triclinic TiO3H4F2 (P-1) | HSE | calculated direct gap E_g^dir 4.65 eV
cubic Mg2Pa2O7 (magnesium protactinium oxide) (Fd-3m) | HSE | calculated direct gap E_g^dir 4.11 eV
tetragonal BaLi2GeS4 (I-42m) | HSE | calculated direct gap E_g^dir 3.25 eV | calculated E_g (with SOC) 3.25 eV [measured: band gap 3.66 eV (powder), band gap 3.66 eV (tetragonal)]
rhombohedral gadolinium sesquioxide (Gd2O3) (R-3m) | HSE | calculated direct gap E_g^dir 5.13 eV [measured: Gd2O3 (C2/m): optical gap 5.1 eV (roughly, at an unstated temperature, by electron energy-loss spectroscopy, on a thinned polycrystal)]
HfS2 (P-3m1) | HSE | calculated direct gap E_g^dir 2.87 eV | calculated E_g (with SOC) 2.00 eV [measured: band gap 1.96 eV (indirect)]
rhombohedral LaSrPTe (R3m) | HSE06+D3 | calculated direct gap E_g^dir 1.79 eV | D_calc 5.24 g/cc | decomposition energy ΔE_d (compound minus competing phases) 90 meV atom⁻¹
orthorhombic HgZn2Be2S5 (mercury zinc beryllium sulfide) (Cmc21) | HSE | calculated direct gap E_g^dir 3.37 eV
Sr5Y2O8 (Cmcm) | HSE | calculated direct gap E_g^dir 4.81 eV | calculated E_g (with SOC) 4.73 eV
RbTlBi2Se4 (R-3m) | HSE | calculated direct gap E_g^dir 0.97 eV
tetragonal CsCuMoS4 (cesium copper molybdenum sulfide) (I-4) | HSE | calculated direct gap E_g^dir 2.56 eV | calculated E_g (with SOC) 2.16 eV
Gd2Mo3O12 (Ia-3d) | HSE | calculated direct gap E_g^dir 5.52 eV
Nb2O5 (C2/m) | HSE | calculated direct gap E_g^dir 1.34 eV [measured: Nb2O5 (orthorhombic, Pbam): band gap 3.5 eV]
triclinic B9C2N9 (P1) | HSE | calculated direct gap E_g^dir 2.56 eV
monoclinic Ti2InLaSb2O12 (P2/c) | r²SCAN | calculated direct gap E_g^dir 3.69 eV
aragonite CaCO3 (Pnma) | HSE | calculated direct gap E_g^dir 6.23 eV
SrNb2Se4 (Pbcn) | HSE | calculated direct gap E_g^dir 1.14 eV | calculated E_g (with SOC) 1.05 eV
rhombohedral Mg20Ti7O26 (magnesium titanium oxide) (R3m) | HSE | calculated direct gap E_g^dir 1.26 eV
monoclinic In2Ag2Te3S (C2) | HSE | calculated direct gap E_g^dir 1.06 eV
trigonal SnV2I6 (tin vanadium iodide) (P-3m1) | HSE | calculated direct gap E_g^dir 3.01 eV
KSc2O2N (P-3m1) | r2SCAN+rVV10 | calculated direct gap E_g^dir 3.13 eV
trigonal ZrHfGeO6 (P321) | HSE | calculated direct gap E_g^dir 5.25 eV
Rb6Mo2O9 (Fm-3m) | HSE | calculated direct gap E_g^dir 2.97 eV
tetragonal PdCs2Si5S12 (I4/mcm) | HSE | calculated direct gap E_g^dir 3.23 eV
tetragonal Ti2GeO6 (P42/mnm) | HSE | calculated direct gap E_g^dir 2.98 eV | calculated E_g (with SOC) 2.98 eV
rhombohedral Cs2BaO2 (cesium barium oxide) (R-3m) | HSE | calculated direct gap E_g^dir 2.84 eV | calculated E_g (with SOC) 2.33 eV
tetragonal ordered In0.5Ga0.5N (P-4m2) | HSE | calculated direct gap E_g^dir 0.86 eV | calculated E_g (with SOC) 0.86 eV [measured: In0.5Ga0.5N (alloy, wurtzite, P63mc): band gap 1.75 eV (film, 295 K, optical absorption)]
orthorhombic cupric selenide (CuSe) (Pbca) | HSE | calculated direct gap E_g^dir 1.22 eV | calculated E_g (with SOC) 0.87 eV
KBa2CrTa2O9 (P-3m1) | HSE | calculated direct gap E_g^dir 4.31 eV | calculated E_g (with SOC) 4.02 eV
orthorhombic Ba2SrO3 (barium strontium oxide) (Immm) | HSE | calculated direct gap E_g^dir 3.54 eV
monoclinic BeAg2SiSe2S2 (Pc) | HSE | calculated direct gap E_g^dir 3.08 eV
monoclinic Be3MgSiN4 (P21/m) | HSE | calculated direct gap E_g^dir 4.33 eV
orthorhombic Ge11Si6 (Imm2) | HSE | calculated direct gap E_g^dir 1.50 eV | calculated E_g (with SOC) 1.46 eV | D_calc 3.76 g/cc | decomposition energy ΔE_d (compound minus competing phases) 45 meV atom⁻¹